crystal  symmetry  case  functional  cell volume per atom [Å^3/atom]  lab value
Ni  Fm-3m  -  DFT (PBE)  10.9  volume = 10.94 Å³/atom (diffraction)
Cd2Al2O5  P-3m1  at 4 GPa  rev-vdW-DF2  10.8  -